Simulation summary

compound & space group & system & experimental value & functional & computed minimum direct band gap [eV] \\
\hline
rhombohedral Ga$_2$O$_3$ & R3m & - & Ga2O3 (β, monoclinic, C2/m): smallest direct gap = 4.76 eV & HSEsol & 3.622 \\
monoclinic ordered Hg$_{0.125}$Zn$_{0.875}$Te & Pm & - & - & RPBE & 0.721 \\
monoclinic ordered Sc$_{0.5}$In$_{0.5}$N & C2/m & - & - & DFT-HSE06 & 2.604 \\
vacancy-ordered double perovskite Rb$_2$SnBr$_6$ & Fm$\bar{3}$m & +3% (110) biaxial strain, out-of-plane dimension fixed & - & PBE0@PBE & 3.096 \\
trigonal YInGa$_2$O$_6$ & P$\bar{3}$m1 & - & - & rSCAN & 2.759 \\
4H-SiC & - & - & SiC (3C, F-43m): smallest direct gap = 6.0 eV (298 K) & HSE06@PBE & 4.420 \\
trigonal ordered Hf$_{0.5}$Ti$_{0.5}$S$_2$ & P$\bar{3}$m1 & +2% (0001) biaxial strain, out-of-plane dimension fixed & - & DFT (LDA) & 0.311 \\
InAlO3 & R3c & on the lattice of GaAlO3 & - & DFT-HSE06 & 4.482 \\
trigonal Cd$_2$ZnCl$_6$ & P$\bar{3}$m1 & +4.5% uniaxial deformation along [11$\bar{2}$0], cell otherwise fixed & - & PBE0@PBE & 5.641 \\
monoclinic Bi$_5$SbSe$_4$Te$_5$ & Cm & -1.2% (001) biaxial strain & - & PBE+D3 & 0.275 \\
monoclinic CdZn$_3$SO$_3$ & Pm & - & - & HSE06@PBE & 1.476 \\
hexagonal ordered In$_{0.25}$Ga$_{0.75}$N & P6$_3$mc & +1.12% [1$\bar{1}$00]/[0001] shear strain & In0.25Ga0.75N (alloy, wurtzite, P63mc): band gap = 2.71 eV (film, spectroscopic ellipsometry) & GLLB-SC & 2.199 \\
tetragonal ZrO$_2$ & P4$_2$/nmc & ε_[110] = -2.25%, uniaxial & ZrO2 (tetragonal, P42/nmc): smallest direct gap = 5.87 eV (film, nanostructure, 5 nm layers in Al2O3 nanolaminate, Al2O3 absorption subtracted, optical transmission and reflection) & DFT-PBEsol & 4.011 \\
rhombohedral LaYGa$_2$O$_6$ & R32 & ε_[0001] = +2%, uniaxial & - & HSEsol & 5.645 \\
tetragonal TlAlF$_4$ & I4/mcm & +0.75% (110) biaxial strain & - & PW91 & 4.205 \\
trigonal GaAl$_2$PAs$_2$ & P3m1 & ε_[0001] = +0.5%, uniaxial & - & DFT-PBEsol & 1.309 \\